* rock-salt KCl in Fm-3m: MS2 E<sub>form</sub> -2.10 eV/atom [experimental value: formation enthalpy -436.5 kJ/mol, or -2.262 eV/atom (298 K)]
* scandium aluminate perovskite: HSE06+D3 a-axis lattice constant 5.181 Å, lattice constant b 7.131 Å, cell length c 4.884 Å [experimental value: a = 5.232, b = 7.205, c = 4.937 Å (283 K, diffraction, on the paper's own axes)]
* Sc<sub>5</sub>Sn<sub>3</sub> in P6<sub>3</sub>/mcm, #193: PBEsol a-axis lattice constant 8.350 Å, cell length c 6.009 Å [experimental value: a = 8.35, c = 6.055 Å (diffraction)]
* RbCoF3 in Pm-3m: BLYP spin moment per Co atom 2.52 Bohr magnetons [experimental value: RbCoF3 (phase not stated): ordered moment 3 μB (for Co, 4.2 K)]
* Fe2MnGa in Fm-3m: PBE a-axis lattice constant 5.695 Å
* tetraindium tritelluride in Pnnm, #58: BLYP (remark: it relaxed far from the starting structure) calculated VBM–CBM gap 0.19 eV [experimental value: band gap 0.48 eV]
* calcium titanium silicate in C2/c, #15: BLYP K<sub>0</sub> 116 GPa [experimental value: bulk modulus 131.4 GPa (titanite structure, A2/a, isothermal, high-pressure phase, fit to data above 3.6 GPa, K' fixed at 4, high-pressure X-ray diffraction)]
* Ca4LaO(BO3)3 in Cm: PBE G (polycrystalline average) 38.2 GPa, effective isotropic Young modulus Y 101 GPa, isotropic transverse contraction ratio 0.318, elastic tensor component C<sub>11</sub> 147 GPa, elastic tensor component C<sub>12</sub> 60.0 GPa, elastic tensor component C<sub>13</sub> 72.7 GPa
* fluorite uranium dioxide: B3LYP elastic tensor component C<sub>33</sub> 376 GPa, elastic tensor component C<sub>44</sub> 62.3 GPa, elastic tensor component C<sub>66</sub> 62.3 GPa [experimental value: C44 59.7 GPa (experiment of Fritz)]
* NaCeP<sub>2</sub>Se<sub>6</sub> in P2<sub>1</sub>/c, #14: MS2 a-axis lattice constant 12.386 Å, lattice constant b 7.717 Å, cell length c 11.752 Å, crystallographic angle β 113.16 deg
* C15 GdRh<sub>2</sub>: vdW-DF3-opt2 volume per atom 17.6 Å3/atom
* strontium hexaboride in Pm-3m, #221: PBE+D3 volume per atom 10.3 Å3/atom